First-principles data

r2SCAN+D4 predicts that a nanosheet of Bi$_3$SbTe$_6$ (Cm) (1 layer) has a computed E$_g$^dir of 1.339 eV. DFT (LDA) predicts that a (10$\bar{1}$0) thin film of InN (about 12 Å thick, with Al for the outermost In) has a computed E$_g$^dir of 0.540 eV. HSE06+D3(BJ) gives chalcopyrite CuGaSe$_2$ a computed E$_g$^dir of 1.108 eV. Experimentally, it has a band gap of 1.73 eV (chalcopyrite, low temperature). rVV10 predicts that a nanosheet of InGaSSe (P6$_3$mc) (2 layers) has a computed E$_g$^dir of 1.074 eV. PBE+D3(BJ) predicts that a (110)-oriented surface of rutile GeO$_2$ (12.5 Å film) has a computed E$_g$^dir of 1.378 eV. In experiments on bulk GeO2 (rutile, P42/mnm), the band gap is 4.68 eV. HSE06@PBE predicts that a (0001)-oriented surface of β-Ge$_3$N$_4$ (7.7 Å film) has a computed E$_g$^dir of 2.052 eV. HSE06@PBE gives BiSbSeTe$_2$ (R3m) (remark: doubtful: the gap is so narrow that the bands may be crossed or inverted) a computed E$_g$^dir of 0.031 eV. HSE06@PBE predicts that SrCl$_2$ (Pnnm) has a computed E$_g$^dir of 6.638 eV. Experiment gives SrCl2 (Fm-3m) a band gap of 7.5 eV (Cl K and L2). DFT-PBE predicts that Sb2SSeTe (No. 11) has a computed E$_g$^dir of 0.436 eV. DFT-HSE06 gives AlGaO$_3$ (R3c) a computed E$_g$^dir of 5.846 eV. When AlGaO3 (alloy, R-3c) is measured, the band gap is 6.45 eV (film, XPS energy-loss onset). DFT-r2SCAN gives the (10-10) surface of AlInO3 (P63/mmc) (5.6 Å film) a computed E$_g$^dir of 2.133 eV. revPBE+D3(BJ) gives a (11$\bar{2}$0)-oriented surface of NaBiS$_2$ (R$\bar{3}$m) (4.0 Å film) a computed E$_g$^dir of 2.613 eV. In the lab, NaBiS2 (alloy, Fm-3m) shows a band gap of 1.4 eV (nanostructure, optical absorption). DFT-PBE predicts that a (100)-oriented surface of BaSeO$_4$ (Pnma) (4.6 Å film) has a computed E$_g$^dir of 4.013 eV. DFT-HSE06 predicts that a (110)-oriented surface of zinc-blende SiGe (F$\bar{4}$3m) (15.8 Å film, hydrogen-capped) has a computed E$_g$^dir of 1.534 eV. DFT-PBEsol predicts that a (10$\bar{1}$0)-oriented surface of wurtzite InSb (12.0 Å film) has a computed E$_g$^dir of 0.560 eV. In the lab, bulk InSb (zincblende, F-43m) shows a band gap of 0.18 eV (298 K). DFT (LDA) predicts that a sheet of Sb3GaSe4Te2 (Cm) (2 layers) (remark: doubtful: the gap is so narrow that the bands may be crossed or inverted) has a computed E$_g$^dir of 0.501 eV. DFT-PBE predicts that SrCaTi2O6 (I-42m) has a computed E$_g$^dir of 2.240 eV. DFT-PBEsol predicts that a (001)-oriented surface of HfZrO$_4$ (P2$_1$/c) (10.7 Å film) has a computed E$_g$^dir of 3.574 eV. DFT (LDA) gives the (11-20) surface of SnGeSSe (R3m) (8.0 Å film) a computed E$_g$^dir of 1.126 eV. DFT-PBE gives a (010)-oriented surface of HfTiO$_4$ (P2$_1$/m) (3.6 Å film) a computed E$_g$^dir of 3.933 eV. PBE0@PBE gives a nanosheet of BN (P$\bar{6}$m2) (2 layers) a computed E$_g$^dir of 6.684 eV. As measured, BN (hexagonal (h-BN), P63/mmc) has a smallest direct gap of 6.45 eV (film, doped, 300 K, photocurrent excitation spectroscopy). DFT-r2SCAN predicts that the (11-20) surface of InGa2PAs2 (P3m1) (4.1 Å film) has a computed E$_g$^dir of 2.117 eV. DFT-PBE gives Sc$_2$InN$_3$ (P$\bar{3}$m1) a computed E$_g$^dir of 2.133 eV. HSEsol gives a (0001)-oriented surface of alpha-quartz SiO$_2$ (9.1 Å film) a computed E$_g$^dir of 5.373 eV. In experiments on bulk SiO2 (P42/mnm), the optical gap is 8.75 eV (single crystal, 290 K, optical absorption threshold).